Simulation summary

Cs4Cr6S7 (space group Pm)
functional: r2SCAN+rVV10
largest site-resolved magnetic moment: 3.06 Bohr magnetons
magnetisation μ_0M: 0.00 T

VFe5Si2 (space group P4/mmm)
functional: PBE
largest site-resolved magnetic moment: 2.69 Bohr magnetons
magnetisation μ_0M: 0.64 T
Fermi-level spin polarization magnitude: 67 %

Na2Mn2As2O7(AsO4) (space group P1)
functional: r2SCAN+U
largest site-resolved magnetic moment: 4.01 Bohr magnetons
magnetisation μ_0M: 0.00 T
lowest energy among non-FM spin configurations, referenced to FM: -2 meV per magnetic atom

RbMnSb (space group P4/nmm)
functional: PBE
largest site-resolved magnetic moment: 3.94 Bohr magnetons
magnetisation μ_0M: 0.00 T
lowest energy among non-FM spin configurations, referenced to FM: -332 meV per magnetic atom
experimental value: ordered moment 4.22 μB (for Mn, at 9.9 K, by neutron diffraction)

BiCrO3 (space group R3c)
functional: r2SCAN+U
largest site-resolved magnetic moment: 2.40 Bohr magnetons
magnetisation μ_0M: 0.00 T
lowest energy among non-FM spin configurations, referenced to FM: -17 meV per magnetic atom
experimental value: BiCrO3 (C2/c): saturation moment per atom 0.01 μB (in a saturating field, approximate weak net moment of antiferromagnet, below 120 K); BiCrO3 (C2/c): ordered moment 2.55 μB (for Cr, by neutron diffraction)

EuAs2O4 (space group Aea2)
functional: r2SCAN
remark: the magnetic order is undecided
largest site-resolved magnetic moment: 6.63 Bohr magnetons
magnetisation μ_0M: 0.00 T
Fermi-level spin polarization magnitude: 0.0 %
lowest energy among non-FM spin configurations, referenced to FM: -1 meV per magnetic atom

Sc2MnOs (space group Fm-3m)
functional: r2SCAN
largest site-resolved magnetic moment: 3.92 Bohr magnetons
magnetisation μ_0M: 0.00 T
Fermi-level spin polarization magnitude: 0.0 %
lowest energy among non-FM spin configurations, referenced to FM: -27.3 meV per magnetic atom

KCuMn3S4 (space group Cmme)
functional: r2SCAN
largest site-resolved magnetic moment: 3.92 Bohr magnetons
magnetisation μ_0M: 0.00 T

MnF3 (space group P6/m)
functional: HSE06
largest site-resolved magnetic moment: 3.27 Bohr magnetons
magnetisation μ_0M: 0.74 T
experimental value: MnF3 (monoclinic, C2/c): ordered moment 4 μB (for Mn, neutron diffraction)

half-Heusler GdPdBi
functional: r2SCAN
largest site-resolved magnetic moment: 7.07 Bohr magnetons
magnetisation μ_0M: 0.00 T
lowest energy among non-FM spin configurations, referenced to FM: -9 meV per magnetic atom

NaMn4P3 (space group I4mm)
functional: r2SCAN
largest site-resolved magnetic moment: 3.73 Bohr magnetons
magnetisation μ_0M: 0.00 T
lowest energy among non-FM spin configurations, referenced to FM: -278 meV per magnetic atom

CsRuO3 (space group P-6m2)
functional: r2SCAN
largest site-resolved magnetic moment: 1.05 Bohr magnetons
magnetisation μ_0M: 0.00 T
lowest energy among non-FM spin configurations, referenced to FM: -149 meV per magnetic atom

FePO4 (space group P1)
functional: r2SCAN+U
largest site-resolved magnetic moment: 3.86 Bohr magnetons
magnetisation μ_0M: 0.00 T
lowest energy among non-FM spin configurations, referenced to FM: -16.6 meV per magnetic atom
experimental value: FePO4 (Pnma): ordered moment 4.15 μB (for Fe, at 2 K, by neutron diffraction, on a powder)

cubic perovskite RbPdF3
functional: PBE
largest site-resolved magnetic moment: 0.90 Bohr magnetons
magnetisation μ_0M: 0.00 T
lowest energy among non-FM spin configurations, referenced to FM: -85 meV per magnetic atom

Co2RhS4 (space group Imma)
functional: r2SCAN
largest site-resolved magnetic moment: 2.07 Bohr magnetons
magnetisation μ_0M: 0.00 T
lowest energy among non-FM spin configurations, referenced to FM: -107 meV per magnetic atom

Na3Mn4Pd8O24 (space group C2/m)
functional: r2SCAN+U
remark: the magnetic order is undecided
largest site-resolved magnetic moment: 3.42 Bohr magnetons
magnetisation μ_0M: 0.33 T
lowest energy among non-FM spin configurations, referenced to FM: 0.0 meV per magnetic atom

Mn2As2O7 (space group P-31m)
functional: r2SCAN+U
largest site-resolved magnetic moment: 4.25 Bohr magnetons
magnetisation μ_0M: 0.00 T
lowest energy among non-FM spin configurations, referenced to FM: -56.5 meV per magnetic atom

NbNI (space group P4/nmm)
functional: r2SCAN+D4
largest site-resolved magnetic moment: 0.24 Bohr magnetons
magnetisation μ_0M: 0.00 T
Fermi-level spin polarization magnitude: 0.0 %
lowest energy among non-FM spin configurations, referenced to FM: -1 meV per magnetic atom

BiCoF6 (space group P42/mcm)
functional: r2SCAN+U
largest site-resolved magnetic moment: 3.14 Bohr magnetons
magnetisation μ_0M: 0.00 T
lowest energy among non-FM spin configurations, referenced to FM: -16 meV per magnetic atom

Ba2CrO2(CO3) (space group Pmc21)
functional: r2SCAN+U+rVV10
largest site-resolved magnetic moment: 2.96 Bohr magnetons
magnetisation μ_0M: 0.00 T
lowest energy among non-FM spin configurations, referenced to FM: -98 meV per magnetic atom

MnTi3O6 (space group P1)
functional: r2SCAN+U
largest site-resolved magnetic moment: 4.09 Bohr magnetons
magnetisation μ_0M: 0.32 T
lowest energy among non-FM spin configurations, referenced to FM: -32 meV per magnetic atom

Y2MnCo2 (space group Immm)
functional: r2SCAN
largest site-resolved magnetic moment: 3.65 Bohr magnetons
magnetisation μ_0M: 0.00 T
Fermi-level spin polarization magnitude: 0.0 %
lowest energy among non-FM spin configurations, referenced to FM: -23 meV per magnetic atom

ordered MnSe0.25S0.75 (space group Imm2)
functional: r2SCAN
largest site-resolved magnetic moment: 4.25 Bohr magnetons
magnetisation μ_0M: 0.00 T
lowest energy among non-FM spin configurations, referenced to FM: -208 meV per magnetic atom

BeMnF4 (space group I-42m)
functional: r2SCAN+U
largest site-resolved magnetic moment: 4.33 Bohr magnetons
magnetisation μ_0M: 0.00 T
lowest energy among non-FM spin configurations, referenced to FM: -10 meV per magnetic atom